Calculations on tetragonal FeCuAl(100) (P4/nmm, no. 129) (film 7.3 angstroms in thickness) with SCAN+rVV10 yield a calculated band gap of 0.00 eV.
With HSE12s, we obtain for tetragonal HfZrO₄(110) (I4₁/amd, no. 141) (film 5.3 angstroms in thickness) a calculated band gap of 3.77 eV.
Calculations on trigonal In₃Cu₂Co₂Sb₃(112̄0) (P3m1, no. 156) (film 6.2 angstroms in thickness) with BEEF-vdW yield a calculated band gap of 0.00 eV.
Calculations on tetragonal ZrAuCu(100) (I4mm, no. 107) (film 8.5 angstroms in thickness) with DFT-HSE06 yield a calculated band gap of 0.00 eV.
With r²SCAN+rVV10, we obtain for tetragonal Mg₄ZnGa(110) (P4/mmm, no. 123) (film 4.6 angstroms in thickness) a calculated band gap of 0.00 eV.
With GW (G0W0@r²SCAN), we obtain for cubic CsVCl₆ (F4̄3m, no. 216) a calculated band gap of 3.59 eV.
Calculations on cubic RuCuZn₂(110) (Fm3̄m, no. 225) (film 8.3 angstroms in thickness) with DFT-HSE06 yield a calculated band gap of 0.00 eV.
With DFT-HSE06, we obtain for tetragonal Ta₈Pt(100) (I4/mmm, no. 139) (film 14.4 angstroms in thickness) a calculated band gap of 0.00 eV.
With PBE0+SOC, we obtain for orthorhombic LiLuRhSb (Imm2, no. 44) a calculated band gap of 1.47 eV.
Calculations on NiAs-type CoSb(112̄0) (film 7.6 angstroms in thickness) with DFT-PBEsol yield a calculated band gap of 0.00 eV.
Calculations on tetragonal NbWMo₃(100) (I4mm, no. 107) (film 11.1 angstroms in thickness) with rev-vdW-DF2 yield a calculated band gap of 0.00 eV.
With DFT-PBEsol, we obtain for a (100)-oriented film of SrPd₂Si₂ (thickness ≈ 8 Å, Cu substituted for the outermost Pd) a calculated band gap of 0.00 eV.
Calculations on InSbGeTe4 (R3m) with DFT-r2SCAN yield a calculated band gap of 0.27 eV.
Experiment gives Zr (P63/mmc) a band gap of 0 eV (a metal, no gap). With r²SCAN+rVV10, we obtain for fcc Zr a calculated band gap of 0.00 eV.
With DFT-PBEsol, we obtain for cubic Na₃NbSe₄(001) (I4̄3m, no. 217) (film 11.0 angstroms in thickness) a calculated band gap of 1.39 eV.
Calculations on trigonal HfZr₂C₃(101̄0) (P3̄m1, no. 164) (film 8.5 angstroms in thickness) with WC yield a calculated band gap of 0.00 eV.
Calculations on monoclinic Ba₆RuPtPd₈Au₈ (P2, no. 3) with HISS+SOC yield a calculated band gap of 0.00 eV.
Calculations on tetragonal Hf₂MoSi₂ (P4/mbm, no. 127) with DFT-HSE06 yield a calculated band gap of 0.00 eV.
With DFT-r2SCAN, we obtain for the (100) surface of AgPSe (Pnma) (12.3 Å film) a calculated band gap of 0.00 eV.
When Y3Pd (Pnma) is measured, the band gap is 0 eV (metallic, no gap). Calculations on Y3Pd (Pnma) with DFT-HSE06 yield a calculated band gap of 0.00 eV.
Calculations on the (110) surface of Co2PdAl3 (P4/mmm) (5.9 Å film) with DFT-HSE06 yield a calculated band gap of 0.00 eV.
Calculations on rhombohedral HgAsP(112̄0) (R3m, no. 160) (film 20.3 angstroms in thickness) with DFT-HSE06 (remark: doubtful: the cells may differ in a second way, such as a distortion that only some of them made, so their differences needn't come from the stated change) yield a calculated band gap of 0.00 eV.
With HSEsol, we obtain for orthorhombic Nb₂WSi₆ (C222, no. 21) a calculated band gap of 0.00 eV.
Calculations on rhombohedral Pt₂AuCu(101̄0) (R3̄m, no. 166) (film 8.0 angstroms in thickness) with DFT-r2SCAN yield a calculated band gap of 0.00 eV.